Computed values

tetragonal AlAsO4 [I-4, No. 82]
functional: HSE06@PBE
calculated Eg (direct): 6.382 eV

Sn2GeSiO8 [Pm], +1% biaxial strain in the (001) plane
functional: GW (G0W0 from PBE)
calculated Eg (direct): 2.647 eV

orthorhombic K4Ag2AsBi [Amm2, No. 38], -1.5% biaxial strain in the (001) plane
functional: HSE06@PBE
calculated Eg (direct): 1.876 eV

MoS2, sheet, -1% uniaxial strain along a shortest lattice vector
functional: PBE+SOC
calculated Eg (direct): 1.622 eV

SiC [P63/mmc]
functional: r²SCAN
calculated Eg (direct): 1.189 eV
measured: SiC (cubic, F-43m): smallest direct gap = 6.0 eV (300 K)

orthorhombic Mg3PAs [Pmm2, No. 25], +3% biaxial strain in the (001) plane, other dimensions held
functional: LDA
calculated Eg (direct): 0.805 eV

GeSb2Se4, sheet
functional: HSE06
calculated Eg (direct): 0.616 eV

trigonal GeY2Sb2Te7 [P3m1, No. 156], +3% biaxial strain in the (0001) plane, other dimensions held
functional: HSE06@PBE
calculated Eg (direct): 0.804 eV

ideal β-cristobalite GeO2 [Fd-3m]
functional: LDA
calculated Eg (direct): 3.046 eV
measured: GeO2 (rutile, P42/mnm): band gap = 4.68 eV

SbInSeTe2, free-standing 2D crystal
functional: PBEsol
calculated Eg (direct): 0.612 eV

orthorhombic SnPbSSe [Amm2, No. 38], -2% uniaxial strain along [100]
functional: HSE06@PBE
calculated Eg (direct): 1.077 eV

2H-WSe2 [P63/mmc, No. 194]
functional: PBE+D3(BJ)
calculated Eg (direct): 1.561 eV
measured: smallest direct gap = 1.71 eV (2H, 77 K, A exciton transition energy, exciton binding not added)

orthorhombic Si2N2O [Cmc21, No. 36], +3% shear strain between [001] and [100]
functional: HSE06@PBE
calculated Eg (direct): 6.383 eV

monoclinic GaInN2 [Cm, No. 8], -1% uniaxial strain along [010]
functional: PBEsol
calculated Eg (direct): 0.257 eV
measured: In0.5Ga0.5N (alloy, wurtzite, P63mc): band gap = 1.75 eV (film, 295 K, optical absorption)

YSc4InN6 [Cm], +2.4% shear strain between [010] and [001]
functional: r²SCAN
calculated Eg (direct): 1.302 eV

CsSnClI2 [Pmmm], -1.5% uniaxial strain along [010]
functional: GW (G0W0 from PBE)
calculated Eg (direct): 2.670 eV

tetragonal SnZrCa2O6 [P4/mmm, No. 123], on the lattice of Pb2ZrSnO6
functional: HSE06@PBE
calculated Eg (direct): 4.274 eV

Ge2SeTe, free-standing 2D crystal
functional: HSE06@PBE
calculated Eg (direct): 0.991 eV

monoclinic ZrHfSc4Ba2O12 [Pm, No. 6], at 4 GPa
functional: HSE06
calculated Eg (direct): 5.332 eV

tetragonal SnZnAu2S4 [I-42m, No. 121]
functional: HSE06
calculated Eg (direct): 0.280 eV

monoclinic Ta2HfPbSe8 [Cm, No. 8], on the lattice of PbTiTa2Se8
functional: HSE06
remark: doubtful: the step to a band edge, which was taken from another method's bands, may not hold here
calculated Eg (direct): 0.859 eV

PtS2, free-standing 2D crystal, on the lattice of PtSe2
functional: HSE06
calculated Eg (direct): 2.211 eV

PdBr2 [C2/c], +2.4% shear strain between [001] and [010]
functional: PBE0@PBE
calculated Eg (direct): 2.962 eV

K2TaVO6 [P4/mmm], on the lattice of K2TaNbO6
functional: PBEsol
remark: doubtful: the gap is so narrow that the bands may be crossed or inverted
calculated Eg (direct): 0.643 eV